Simulation summary

compound  symmetry  case  functional  remark  result  experiment
cubic NY  Fm3̄m  in the ScN lattice  PBEsol  doubtful  density of states within about 0.2 eV of the Fermi level 0.051 states/eV per atom  -
monoclinic SSeSn₃Te  Cm  -  PET-OMAD-S (machine-learned potential)  -  bulk modulus 35 GPa  -
MoS₂  -  isolated sheet, in-plane uniaxial ε = -1.6%, ⊥ shortest lattice translation  LDA  -  energy relative to the unstrained cell 3.574 meV/atom; uniaxial stress, positive in tension -2.454 N/m  -
cubic NiSi  F4̄3m  under an applied pressure of 12 GPa  MACE-MPA-0 (machine-learned potential)  without LO-TO splitting  highest zone-center phonon frequency 395 cm⁻¹  NiSi (Pnma): highest zone-centre phonon 398 cm⁻¹ (film, Raman scattering at room temperature)
hexagonal Si₂Ta  P6/mmm  -  PBEsol  -  bulk modulus 174 GPa  Si2Ta (P6422): bulk modulus 192.5 GPa (295 K, resonant ultrasound spectroscopy)
cubic BrNa  Pm3̄m  -  PBE  -  elastic constant C11 61.67 GPa; elastic constant C12 0.79 GPa; elastic constant C44 -2.97 GPa  -
hexagonal close-packed Ag  -  -  PBEsol  -  density of states within about 0.2 eV of the Fermi level 0.280 states/eV per atom; Drude plasma energy (mean over directions) 9.084 eV; Drude plasma energy (in the basal plane) 9.095 eV; Drude plasma energy (along c) 9.061 eV; resistivity times mean free path, ρλ (mean over directions) 8.189 10⁻¹⁶ Ω m²; resistivity times mean free path, ρλ (in the basal plane) 7.943 10⁻¹⁶ Ω m²  Ag (Fm-3m): plasma energy 9.2 eV (optical constants), plasma energy 9 eV
PdPtSi2  Pmn21  +2% biaxial strain in the (001) plane  r2SCAN  -  lattice constant a 3.635 Å; lattice constant b 5.691 Å; lattice constant c 5.900 Å; density 9.733 g/cm³; mean distance to the nearest neighbour 2.432 Å; shortest distance from Pd to its first shell of neighbours 2.419 Å  -
cubic Cs₂H₆Pt  Fm3̄m  -  r2SCAN  -  volume 20.1 Å³ per atom  -
InGa2Sb3  Imm2  -  PBEsol  -  volume 30.5 Å³ per atom  -
monoclinic Mo₃O₁₂W  Pm  strained +0.75% in shear between [010] and [100]  LDA  -  mean electron effective mass 0.84 electron masses  -
calcite-type BGaO₃  -  -1.5% (0001) biaxial strain  PET-OMat-S (machine-learned potential)  -  volume 8.8 Å³ per atom  unstrained BGaO3 (R-3c): volume 8.53 Å³/atom (100 K, diffraction)
Zn2SeTe  P3m1  -  r2SCAN  -  hole mass (harmonic mean over directions) 0.312 m_e  -
hexagonal MoS₈W₃  P6̄m2  -  GFN1-xTB (tight binding)  doubtful: it relaxed to a cell whose proportions differ from the given one's by over 8%  elastic constant C13 13.78 GPa; elastic constant C33 84.76 GPa; elastic constant C44 11.04 GPa; Poisson's ratio (Hill average) 0.265  -
γ-GaSe  R3m  +1.5% (0001) biaxial strain, out-of-plane dimension fixed  PBE+D3(BJ)  -  mean distance to the nearest neighbour 2.478 Å; shortest distance from Se to its first shell of neighbours 2.499 Å; longest distance from Se to its first shell of neighbours 2.500 Å  -
orthorhombic CdMnO₄  Imma  under an applied pressure of 9 GPa  WC  -  net magnetic moment 0.49 μB per atom  -
monoclinic CO₄Sn  Cc  -  LAK  -  mean electron effective mass 0.52 electron masses  -
Ca2SnO4  Pbam  -1.5% uniaxial strain along [001]  rigid-ion Morse (force field)  -  volume 13.1 Å³ per atom  unstrained Ca2SnO4 (Pbam): volume 13.02 Å³/atom (diffraction)
hcp Pb  -  -  PET-MAD-S 1.6 (machine-learned potential)  -  shear modulus (Hill average) 5.54 GPa; Young's modulus (Hill average) 15.90 GPa; elastic constant C11 54.01 GPa; elastic constant C12 40.09 GPa; elastic constant C13 31.91 GPa; elastic constant C33 58.68 GPa  Pb (Fm-3m): shear modulus 5.4 GPa, Young's modulus 16 GPa (thin rod)
monoclinic GeO₇SiY₂  Pm  -  PBE  -  volume 13.7 Å³ per atom  -
rhombohedral GaP  R3̄m  -  PET-OMAD-S (machine-learned potential)  -  bulk modulus 73 GPa  GaP (zincblende, F-43m): bulk modulus 88.7 GPa
KTiSSe  Pmm2  -  HSE06  -  net magnetic moment 0.25 μB per atom  -
orthorhombic CoIrRuTa  Pmmm  -1.6% [100] uniaxial strain  r2SCAN  -  longest distance from Ru to its first shell of neighbours 2.724 Å; mean transverse strain 0.627 %  -
tetragonal Al₂CoMn  P4/mmm  -  PBEsol  -  formation energy -0.40 eV per atom  -